Compound & Space group & System & expt. & Theory & Remark & Result \\
\hline
trigonal ordered Sc$_{0.5}$Al$_{0.5}$N & P3m1 & (11$\bar{2}$0) surface plane, 6.7-Å-thick slab & - & PBE & doubtful: it includes the strain energy of another functional's geometry & surface energy 1.54 J m-2 \\
delta-tungsten mononitride & P$\bar{6}$m2 & - & a = 2.893, c = 2.826 Å (delta, hexagonal) & PBEsol & - & lattice constant a 2.849 Å; c 2.875 Å \\
trigonal Al$_2$Ti$_4$CN & P$\bar{3}$m1 & - & - & PBE & - & lattice constant a 3.034 Å; c 13.65 Å \\
HfSSe & P3m1 & Cl substituting for Se (site 1 of 4), 8.33% Cl & - & optB88-vdW & doubtful: the moment doesn't fit the electron count, so bands are partly filled on this k-mesh & total spin moment m$_s$ of the cell 0.521 Bohr magnetons; highest spin moment of any atom 0.112 Bohr magnetons \\
alpha-copper gallium oxide & - & (11$\bar{2}$0) surface plane, 8.9-Å-thick slab & - & B3LYP+D3(BJ) & - & IP 5.68 eV \\
BaAg2TiS4 & I222 & (010) surface, 3.5 Å film & - & r2SCAN & - & avg. NN distance r$_{NN}$ 2.428 Å; slab thickness d between the centres of the outermost atoms 2.485 Å; shortest interatomic distance 2.302 Å \\
Hf4N3 & I4/mmm & Bi substituting for Hf (5-fold site), 25% Bi & - & r2SCAN & - & density of states within about 0.4 eV of the Fermi energy 0.381 states/eV per atom \\
rhombohedral intermetallic PtNiCuAl$_3$ & R3m & - & - & PET-OMat-S (machine-learned potential) & - & formation enthalpy -0.33 eV/atom \\
trigonal ordered Hg$_{0.25}$Cd$_{0.75}$S$_{0.75}$Se$_{0.25}$ & P3m1 & neutral Cd vacancy (VCd) (next to 4 S), 32-atom supercell & - & LDA & doubtful: the moment doesn't fit the electron count, so bands are partly filled on this k-mesh & total spin moment m$_s$ of the cell 0.560 Bohr magnetons; highest spin moment of any atom 0.059 Bohr magnetons \\
monoclinic ordered Ge$_{0.5}$Si$_{2.5}$N$_4$ & Pm & neutral interstitial Ar atom (Ar$_{\mathrm{i}}$), 28-atom supercell & - & r2SCAN & - & maximum host-atom displacement Δr$_{max}$ 0.244 Å \\
rhombohedral intermetallic La$_2$CoNi & R3m & (11$\bar{2}$0) surface plane, 6.0-Å-thick slab & - & PBE & - & calculated energy band gap 0.00 eV \\
Ge$_2$SiH & - & 2D sheet, bromine replacing the outermost hydrogen & - & HSE06 & - & calculated lowest direct band-gap energy E$_{dir}$ 1.442 eV \\
trigonal MgGeN$_2$ (magnesium germanium nitride) & P3m1 & (11$\bar{2}$0) surface plane, 4.8-Å-thick slab & - & HSE06@PBE & - & IP 6.07 eV \\
monoclinic chromium iron boride (CrFeB$_8$) & P2/m & - & - & PBEsol & - & formation enthalpy -0.29 eV/atom \\
t-tellurium & - & (0001) surface plane, 9.9-Å-thick slab & bulk Te (P3121): band gap 0.33 eV (bulk) & r2SCAN & - & calculated energy band gap 0.00 eV \\
orthorhombic lithium carbide (LiC) & Immm & (100) surface plane, 9.1-Å-thick slab & - & HSE06@PBE & - & EA 2.23 eV \\
hexagonal strontium copper antimonide (SrCuSb) & P6$_3$/mmc & (11$\bar{2}$0) surface plane, 4.5-Å-thick slab & - & WC & - & calculated lowest direct band-gap energy E$_{dir}$ 1.281 eV \\
MnFe2Ni3 & Pmmm & (110) surface, 4.0 Å film & - & PBEsol & - & density of states within about 0.2 eV of the Fermi energy 0.879 states/eV per atom; DOS spin polarization near E$_F$ -56.13 %; highest spin moment of any atom 3.562 Bohr magnetons \\
PbSiGe2 & R3m & (11-20) surface, 4.2 Å film & - & PBE & - & IP 4.55 eV \\
wurtzite CdS & P63mc & (11-20) surface, 8.4 Å film & CdS (P63mc): ionisation energy 7.21 eV & HSE06 & - & IP 6.76 eV \\
monoclinic ordered Zr$_{0.5}$Ti$_{0.5}$Se$_2$ & P2/m & 2D sheet, 2L & - & PBE+D3(BJ) & - & avg. NN distance r$_{NN}$ 2.588 Å; thickness between the outermost atoms 9.212 Å; average layer-to-layer distance 5.989 Å \\
GeAs (germanium arsenide) & - & 2D sheet & - & PBEsol & - & EA 3.76 eV \\
Na6CuAgO4 & R-3 & - & - & PBE & - & average electron effective mass 0.77 m₀ \\
triclinic indium gallium aluminum phosphide (InGa$_3$Al$_2$P$_6$) & P1 & neutral P vacancy (VP) (site 6 of 6), relative to the pure elements, supercell of 24 atoms & - & PET-OMat-S (machine-learned potential) & - & E$_{form}$ 3.37 eV \\
orthorhombic magnesium zinc oxide (MgZn$_2$O$_3$) & Imm2 & (010) surface plane, 19.6-Å-thick slab & MgZn2O3 (alloy, P63mc): band gap 3.99 eV (film, optical transmission) & PBE & - & calculated lowest direct band-gap energy E$_{dir}$ 1.519 eV \\
KYCdAs2 & Cmc21 & - & - & PET-MAD-S 1.6 (machine-learned potential) & - & average volume per atom 26.9 Å3/atom \\
tetragonal LiAlI$_4$ (lithium tetraiodoaluminate) & P$\bar{4}$m2 & - & - & PBE+D3(BJ) & - & lattice constant a 4.483 Å; c 9.926 Å; theoretical density 4.508 g/cc; avg. NN distance r$_{NN}$ 2.692 Å; average nearest-neighbor distance around Al (CN = 4) 2.659 Å \\
monoclinic Bi$_2$TeSe$_2$ & C2/m & 2D sheet, 2L & - & PBE+D3(BJ) & - & EA 4.77 eV \\
monoclinic ordered W$_{0.5}$Mo$_{0.5}$Te$_2$ & Cm & - & - & MACE-MPA-0+D3(BJ) (machine-learned potential) & - & polycrystalline shear modulus in the Voigt-Reuss-Hill approximation 21.45 GPa; polycrystalline Young's modulus (Hill) 54.36 GPa; isotropic Poisson ratio (VRH) 0.267 \\
monoclinic ordered Hf$_{0.5}$Ti$_{0.5}$O$_2$ & C2/m & (100) surface plane, 10.1-Å-thick slab & - & PBEsol & - & surface energy 1.05 J m-2 \\
CsCl-type LiHg & Pm-3m & neutral H interstitial, 32-atom cell & - & r2SCAN & - & density of states within about 0.4 eV of the Fermi energy 0.289 states/eV per atom \\
trigonal ordered Sn$_{0.2}$Si$_{0.8}$C & P3m1 & N-on-C substitution (NC) (site 4 of 5), on 1 of 15 sublattice sites & - & PBE+D3(BJ) & doubtful: it includes the strain energy of another functional's geometry & energy of substitution -0.45 eV \\